Compound & Symmetry & System & Method & Remark & Result & measured \\
\hline
La2 Ni1 Si1 Te6 & P4/mmm, tetragonal & - & DFT-r2SCAN & - & V/N 29 Å³/atom & - \\
gold lead phosphide (Au2PbP2) & Cmcm, orthorhombic & under biaxial strain of +1.5% in the (001) plane & DFT-PBE & - & average DOS within approximately ±0.2 eV of the Fermi level 0.324 states/eV per atom & - \\
Ge2 Pd1 Si2 Zr1 & C2, monoclinic & - & DFT-PBEsol & doubtful & average DOS within approximately ±0.2 eV of the Fermi level 0.513 states/eV per atom & - \\
ordered Zr0.25Ti0.75O2 & Cm, monoclinic & - & DFT (LDA) & doubtful & electron effective mass 1.99 m0 & - \\
sodium oxide (Na2O) & Pnma, orthorhombic & - & DFT-PBE & - & ρ_calc 2.504 g/cm3; nearest-neighbor distance averaged over all atoms 2.371 angstrom; unit cell dimension a 6.127 angstrom; unit cell dimension b 3.755 angstrom; unit cell dimension c 7.147 angstrom; shortest interatomic distance involving Na 2.367 angstrom & Na2O (Fm-3m): density 2.395 g/cm³ \\
ordered In0.5Ga0.5N & P3m1, trigonal & -4.5% uniaxial strain parallel to [1-100] & DFT (LDA) & - & E_strained − E_unstrained 15.88 meV atom⁻¹; uniaxial normal stress (compression negative) -8.314 GPa & - \\
Ba1 K1 Nb1 O6 Pb1 & F-43m, cubic & - & DFT-PBEsol & - & V/N 14 Å³/atom & - \\
TiVGe2Si2 & F222 & - & DFT-r2SCAN & - & ρ_calc 5.867 g/cm3; nearest-neighbor distance averaged over all atoms 2.537 angstrom; unit cell dimension a 4.787 angstrom; unit cell dimension b 8.308 angstrom; unit cell dimension c 8.546 angstrom; ⟨d⟩ from the V site to its 10 NNs 2.682 angstrom & - \\
NbWMoSi6 & Fmm2 & -2.4% biaxial strain in the (001) plane & DFT-PBE & - & average DOS within approximately ±0.2 eV of the Fermi level 0.276 states/eV per atom; E_strained − E_unstrained 28.75 meV atom⁻¹; mean biaxial stress (tension positive) -14.31 GPa & - \\
Ge1 Hf1 Te4 & Cmc2_1, orthorhombic & - & DFT (LDA) & - & V/N 27 Å³/atom & volume 29.03 Å³/atom (290 K, diffraction) \\
Mg3Cd3Zn2S8 & C2/m & at 6 GPa & DFT-PBE & - & first-shell Zn bond distance (max.) 2.550 angstrom; volume change -6.577 % & - \\
copper indium gallium oxide (Cu2InGaO4) & P-3m1, trigonal & - & AM05+U & - & GH 41.08 GPa; VRH-averaged elastic modulus E 112.2 GPa; C11 183.9 GPa; C12 83.83 GPa; C13 101.6 GPa & - \\
zirconium titanium tin sulfide (ZrTiSn2S8) & C2/m, monoclinic & under biaxial strain of -1.2% in the (001) plane & PET-OMAD-S (machine-learned potential) & - & E_strained − E_unstrained 1.952 meV atom⁻¹; mean biaxial stress (tension positive) -1.221 GPa & - \\
cubic perovskite AgNbO3 & - & - & LAK & - & softest optical mode frequency at q = 0 (negative if unstable) -256.2 cm⁻¹ & - \\
yttrium gallium nitride (Y2GaN3) & I4/mmm, tetragonal & - & DFT-PBEsol & - & ρ_calc 6.132 g/cm3; nearest-neighbor distance averaged over all atoms 2.183 angstrom; unit cell dimension a 3.376 angstrom; unit cell dimension c 13.76 angstrom; ⟨d⟩ from the Ga site to its 6 NNs 2.317 angstrom & - \\
B7 P8 Sc1 & Pmm2, orthorhombic & - & r²SCAN+D3(BJ) & - & average DOS within approximately ±0.4 eV of the Fermi level 0.115 states/eV per atom & - \\